Y3Sc2In2N7 (space group R3m, no. 160), neutral In-on-Sc antisite defect (site 1 of 2), supercell of 42 atoms; r2SCAN; calculated largest spacing between adjacent energy levels near the Fermi level 1.624 eV; calculated E_LUMO − E_HOMO 1.624 eV
BaSe3 (space group Pc, no. 7), neutral missing Se atom (site 2 of 3), supercell of 32 atoms; evGW0@r²SCAN; calculated largest spacing between adjacent energy levels near the Fermi level 1.847 eV; calculated E_LUMO − E_HOMO 1.847 eV; vs expt.: undoped BaSe3 (P-421m): band gap 1.6 eV (powder, optical absorption edge)
Cs4FeO3 (space group P-1, no. 2), neutral native O interstitial, supercell of 32 atoms; HSEsol (remark: doubtful); calculated largest spacing between adjacent energy levels near the Fermi level 1.531 eV
Cu2CdGeTe4 (space group I-42m), Au substituting for Cu, 6.25% Au; ωB97X; calculated largest spacing between adjacent energy levels near the Fermi level 4.641 eV; calculated E_LUMO − E_HOMO 4.641 eV
Hg2Zn4S3Se3 (space group P1, no. 1); sX-LDA; calculated largest spacing between adjacent energy levels near the Fermi level 1.222 eV; calculated E_LUMO − E_HOMO 1.222 eV
wurtzite-derived Mg2PN3, As-for-P substitution, dopant: As, 12.5%; DD-r²SCANH; calculated largest spacing between adjacent energy levels near the Fermi level 6.036 eV; calculated E_LUMO − E_HOMO 6.036 eV; vs expt.: undoped Mg2PN3 (Cmc21): band gap 5.0 eV (powder, diffuse reflectance)
wurtzite-derived BeSiN2, Se-for-Be substitution, dopant: Se, 12.5%; DD-RSH-CAM; calculated largest spacing between adjacent energy levels near the Fermi level 3.779 eV; calculated E_LUMO − E_HOMO 3.779 eV
Cu3Nb2O8 (space group P-1, no. 2), Au-for-Cu substitution (site 1 of 2), 1-in-6 replacement; r²SCAN+rVV10 (remark: not the ground state); calculated largest spacing between adjacent energy levels near the Fermi level 0.935 eV; calculated E_LUMO − E_HOMO 0.000 eV; vs expt.: Cu3Nb2O8 (P-1): band gap 2.5 eV (film, 145 nm, 295 K, UV-vis absorption edge)